Calculated properties

We ran r2SCAN+U on the neutral oxygen vacancy (VO) in Mg2Ni2Ta2O9 in P-3c1 (in the oxygen-rich limit) and found that its defect formation energy is 5.65 eV.

We ran r²SCAN on InGa3Se5 in P1 and found that its net moment is 0.00 μB per atom.

When the (10-10) surface of Hf2Ta2AlC3 in P63/mmc is calculated with r²SCAN, the surface energy is 2.21 J/m².

When CdS in P6_3/mmc is calculated with DD-r2SCANH with spin-orbit coupling, the computed band gap is 1.38 eV. As measured, CdS (hexagonal (greenockite)) has a band gap of 2.42 eV (direct).

We ran r²SCAN on CaTi7N8 in Fm-3m and found that its computed band gap is 0.00 eV.

We ran r²SCAN on Cu2MgZrO4 in Pbcm and found that its energy of formation is -2.29 eV per atom.

We ran RPBE on the (111) NiPt7 surface in Fm-3m (remark: on the NiPt3 side of (111), O next to Ni and Pt, H to Pt) and found that its energy of H2O's fragments side by side in RPBE is 0.45 eV.

We ran HSE06 on LiMgInTeO6 in Pna21 and found that its computed least direct gap is 3.75 eV.

When RaHfN2 in P4/nmm is calculated with r2SCAN+rVV10, the energy of formation is -1.53 eV per atom.

When quartz-type GeO2 is calculated with HSE06, the computed band gap is 5.46 eV. Measurements on it find a band gap of 6.6 eV (hexagonal, quartz type).

When AgIn3Sb2Te2 in P-4m2 is calculated with HSE06+D3, the energy of formation is -0.20 eV per atom.

When Co3NiGe4 in R3 is calculated with r²SCAN, the volume is 12.2 Å³ per atom.

We ran r²SCAN on CeMgSc4Nb6O24 in P-1 and found that its shear modulus is 60 GPa and its Young's modulus is 160 GPa.

When GaGeVO5 in Pnma is calculated with r²SCAN, the largest atomic moment is 1.52 μB, the magnetisation is 0.00 T and the lead of parallel spins over the best other order is -15 meV per magnetic atom.

We ran r2SCAN+rVV10 on NaSr4GaAs2Te3 in P2_1/c and found that its density is 4.69 g/cm³, its energy above competing phases is 26 meV/atom and its cohesive energy is 3.81 eV/atom.

We ran r²SCAN on LiNbO2 in P-6m2 and found that its volume is 9.6 Å³ per atom. In the lab, LiNbO2 (P63/mmc) shows a volume of 9.66 Å³/atom (diffraction).